Calculated properties

Rb$_2$Os$_3$TaO$_{12}$ [R$\bar{3}$m, no. 166] by r²SCAN -> cell volume per atom 14.8 Å^3/atom
TaRu$_2$Rh [P4/mmm, no. 123] by r²SCAN -> cell volume per atom 14.5 Å^3/atom
Y4ScSe5 [I4/mmm] by r²SCAN -> cell volume per atom 23.2 Å^3/atom
Y3Rh9Sn3As2 [P-62m] by r²SCAN -> cell volume per atom 17.3 Å^3/atom
La2Y3Sn2 [C2/m] by r²SCAN -> cell volume per atom 33.2 Å^3/atom
Sr$_2$AuO$_3$ [Immm, no. 71] by r²SCAN -> cell volume per atom 16.0 Å^3/atom
Er$_5$Ga$_3$ [P6$_3$/mcm, no. 193] by r²SCAN -> cell volume per atom 25.2 Å^3/atom [expt.: volume = 24.96 Å³/atom (diffraction)]
Sr$_2$HgOsO$_6$ [R3, no. 146] by r²SCAN -> cell volume per atom 16.5 Å^3/atom
C16H10ClCuN5O [P-1] by r²SCAN+rVV10 -> cell volume per atom 10.2 Å^3/atom
Sc$_2$Pd$_3$In$_5$ [Cmc2$_1$, no. 36] by r²SCAN -> cell volume per atom 20.4 Å^3/atom
CsSmP$_4$O$_{12}$ [P2$_1$/c, no. 14] by r²SCAN -> cell volume per atom 14.0 Å^3/atom
La2Ir3GaGe4 [P-4m2] by r²SCAN -> cell volume per atom 19.1 Å^3/atom
MgGaGe [R$\bar{3}$m, no. 166] by r²SCAN -> cell volume per atom 20.9 Å^3/atom
CaMnIrP$_2$ [I$\bar{4}$m2, no. 119] by r²SCAN -> cell volume per atom 15.9 Å^3/atom
BiIn3Se6 [P21/m] by r²SCAN+rVV10 -> cell volume per atom 26.7 Å^3/atom
BaZnSbF$_7$ [P2$_1$/c, no. 14] by r²SCAN -> cell volume per atom 14.7 Å^3/atom